First-principles data

r²SCAN+rVV10 predicts that orthorhombic KPO₃ (potassium metaphosphate) (Cmc2₁) has a volume per atom of 15.7 Å3/atom. In the lab, KPO3 (Pnma) shows a volume of 17.11 Å³/atom (diffraction).

r²SCAN+rVV10 predicts that orthorhombic Cl4 Cs1 Hg1 Li1 (Ama2) has a ρ of 3.66 g/cm^3, an energy above the convex hull of competing phases of 54 meV atom⁻¹ and an atomisation energy per atom of 2.82 eV atom⁻¹.